[Boltzmann equation in r2SCAN] Zn3Hf2O7 (space group #36): share of the lattice thermal conductivity that is tunnelling between modes at 300 K by the Boltzmann equation in r2SCAN = 17.26 %, ratio of the lattice thermal conductivity in r2SCAN at 300 K in the best direction to that in the worst = 1.05, lattice thermal conductivity in r2SCAN at 300 K in the worst direction = 3.24 W/(m K), mean width of the phonons, as a share of their frequency, in r2SCAN at 300 K = 3.0 %, mean lattice thermal conductivity at 300 K by the Boltzmann equation in r2SCAN = 3.35 W/(m K)
[r²SCAN] BaMgO2 (space group #152), (02-21) slab: surface energy = 1.1 J/m²
[r2SCAN+rVV10] MgCdSn2As4 (space group I-4): energy of formation = -0.3 eV per atom
[r²SCAN] Ni2V4O9 (space group #9): net moment = 0.1 μB per atom
[G0W0@r2SCAN, with spin-orbit coupling where it matters, at 300 K] AgMg2GaS4 (space group #31), start: r²SCAN, carriers: holes: density-of-states mass of the holes by G0W0 = 6.94 mₑ
[r²SCAN] MgHf2N3 (space group #62), (101) slab: work function = 2.2 eV
[HSE] ScNb3O9 (space group #11): volume = 13 Å³ per atom
[r2SCAN+rVV10] kagome FeGe: volume = 14 Å³ per atom [experiment: FeGe (P213): volume = 12.89 Å³/atom (diffraction)]
[r²SCAN] ZnGa4As4S (space group #160): lattice thermal conductivity along a at 300 K by the Boltzmann equation in r2SCAN = 22.27 W/(m K), lattice thermal conductivity along b at 300 K by the Boltzmann equation in r2SCAN = 22.27 W/(m K), lattice thermal conductivity along c at 300 K by the Boltzmann equation in r2SCAN = 17.09 W/(m K), free path beyond which half of the heat is carried at 300 K by the Boltzmann equation in r2SCAN = 199.2 nm, mean lattice thermal conductivity with one isotope of each element at 300 K by the Boltzmann equation in r2SCAN = 20.94 W/(m K), share of the heat-carrying phonons' scattering that is by four-phonon collisions at 300 K by the Boltzmann equation in r2SCAN = 9.1 %
[HSE] W3As2O12 (space group #14): volume = 15 Å³ per atom
[r²SCAN] spinel MgRh2O4: volume = 11 Å³ per atom [experiment: volume = 11.08 Å³/atom (diffraction)]
[HSE] rhombohedral PbNb2O6 (space group #160): calculated least direct gap = 4.04 eV
[r²SCAN] chalcopyrite ZnSiAs2: lattice thermal conductivity in its best direction at 300 K by the Boltzmann equation in r2SCAN = 22.60 W/(m K), share of the lattice thermal conductivity in r2SCAN at 300 K that is left in grains of 50 nm = 26.5 %
[AMSET (on r2SCAN's bands)] α-ZnCl2: mobility of electrons in the photodiode = 18.3 cm²/(V s), mobility of holes in the photodiode = 1.8 cm²/(V s)
[r2SCAN+rVV10] PrInTe2 (space group #166): shear modulus = 20 GPa, Young's modulus = 50 GPa
[AMSET without the carriers' screening of phonons (r2SCAN's bands fitted to HSE06's, with spin-orbit coupling)] LiZn2F5 (space group #15), temperature: 900, bands: hse06, carriers: electrons, doping: 19: Seebeck coefficient with 10¹⁹ electrons per cm³ at 900 K by AMSET = -349 μV/K, peak power factor with electrons at 900 K by AMSET = 1.4 μW/(cm K²), peak power factor with electrons at 900 K by AMSET along the best axis = 1.5 μW/(cm K²), ratio of the best axis's peak power factor with electrons at 900 K by AMSET to the worst axis's at that doping = 1.1, peak figure of merit with electrons at 900 K for an assumed lattice = 0.11